At the DFT-r2SCAN level, Os₂TiGe (Fm-3m) shows a density of 14.77 g/cm3, a cohesive energy of 6.63 eV/atom and a total DOS at the Fermi energy of 0.015 per eV per atom.

According to DFT-r2SCAN, W2Ir3B5 (Immm) (no spin) has a density of 15.95 g/cm3, a cohesive energy of 6.72 eV/atom and a total DOS at the Fermi energy of 0.53 per eV per atom.

At the DFT-HSE06 level, NaN3 (I4/mcm) shows a calculated electronic band gap of 4.95 eV.

At the r2SCAN+U level, NiCoMnO₆ (P312) shows a calculated electronic band gap of 1.33 eV.

According to r2SCAN+U, VBrCl₂ (C2/m) has an atomic volume of 25.7 Å³ per atom.

According to DFT-PBE, Tl5Hf2F13 (P2/m) has a density of 6.16 g/cm3, an energy relative to competing phases of 31 meV atom⁻¹ and a cohesive energy of 4.68 eV/atom.

At the DFT-r2SCAN level, WI2Cl2 (Cmmm) shows an E_form of -0.53 eV/atom.

According to r2SCAN+U, Ni3Mn5O12 (R3) has a density of 5.50 g/cm3 and an energy relative to competing phases of 12 meV atom⁻¹.

According to r2SCAN+U, Ba₂MnPoO₆ (Fm-3m) has an energy relative to competing phases of 25 meV atom⁻¹.

According to DFT-r2SCAN, Cr₂GaC (P6₃/mmc) has an E_form of -0.10 eV/atom.

At the r2SCAN+rVV10 level, AgVCl₆ (R-3) shows a density of 3.52 g/cm3, an energy relative to competing phases of 11 meV atom⁻¹ and a cohesive energy of 3.12 eV/atom.

At the DFT-r2SCAN level, skutterudite IrSb₃ shows an atomic volume of 25.4 Å³ per atom. When it is measured, the volume is 24.76 Å³/atom (diffraction).

At the DFT-r2SCAN level, EuRhH₂ (P4/mmm) shows a density of 8.54 g/cm3, an energy relative to competing phases of 27 meV atom⁻¹, a cohesive energy of 3.67 eV/atom and a total DOS at the Fermi energy of 0.83 per eV per atom.

At the r2SCAN+rVV10 level, TaIrSi (F-43m) shows a bulk modulus K of 233 GPa.

At the a learned potential, on a structure that the potential relaxed and DFT didn't level, Na₅BO₄ (I-4) shows a volume after relaxation with a machine-learning interatomic potential instead of DFT of 12.02 Å³ per atom, a MLIP formation energy (MLIP-relaxed structure, no DFT relaxation) of -1.821 eV/atom and a machine-learned force field energy above the hull of competing phases (MLFF-optimised geometry, not optimised by DFT) of 166 meV atom⁻¹.

At the DFT-r2SCAN level, Na4PdAuH4 (P4/mmm) (wavelength: 633, thickness: 10) shows a b* value of 13, a C* value in CIELAB colour space of 13, a solar absorption efficiency of a flat surface of 52 %, a T_vis (10 nm film) of 73 % and a spectral bandwidth of optical hyperbolicity of 0.77 eV.

At the r2SCAN+rVV10 level, TaBrCl₄ (Pmmn) shows an atomic volume of 31.6 Å³ per atom.

According to DFT-r2SCAN, Mn2PtBe3 (P63/mmc) has an atomic volume of 11.4 Å³ per atom.

At the DFT-r2SCAN level, GdYb₂SnN (P4/mmm) shows a largest site-resolved magnetic moment of 6.97 μB, a magnetization of 0.00 T, a magnitude of the spin polarization at the Fermi level of 0.0 % and an energy of the lowest non-ferromagnetic order relative to the ferromagnetic state of -5 meV per magnetic atom.

According to DFT-HSE06, Li₄Mg₃V₂N₆ (C2/m) has a calculated min. direct gap of 2.07 eV.

At the DFT-r2SCAN level, MgCuAs (Pnma) shows a density of 5.56 g/cm3, an energy relative to competing phases of 15 meV atom⁻¹ and a cohesive energy of 3.26 eV/atom.

At the r2SCAN+U level, FeNbBr₆ (C2/m) shows an E_form of -0.94 eV/atom.

According to r2SCAN+D4, AsTeO₄F (P4/n) has an E_form of -1.42 eV/atom.

According to DFT-r2SCAN, ordered ScMg₀.₅Zn₀.₅Si (Immm) has an atomic volume of 17.9 Å³ per atom.

At the DFT-PBE level, V₅CN₄ (Amm2) shows a bulk modulus K of 322 GPa.

At the DFT-HSE06 level, ordered KCd₀.₅Zn₀.₅P (Ibam) shows a calculated min. direct gap of 1.43 eV.

According to DFT-PBE, SrTc₂O₈ (I-4) has an E_form of -1.85 eV/atom.

According to DFT-r2SCAN, PbAs₂O₆ (P-31m) has a magnetic moment of 0.00 μB/atom.

According to r2SCAN+U, Rb2Fe(SO4)F2 (P21) has a magnetic moment of 0.00 μB/atom.

At the r2SCAN+rVV10 level, GaGeSe (R-3m) shows a density of 5.09 g/cm3, an energy relative to competing phases of 8 meV atom⁻¹ and a cohesive energy of 3.71 eV/atom.

At the DFT-r2SCAN level, BaInGa (P6₃/mmc) shows a calculated electronic band gap of 0.00 eV.

At the vdW-DF-cx level, TiSb2S5 (C2/m) shows an atomic volume of 23.8 Å³ per atom.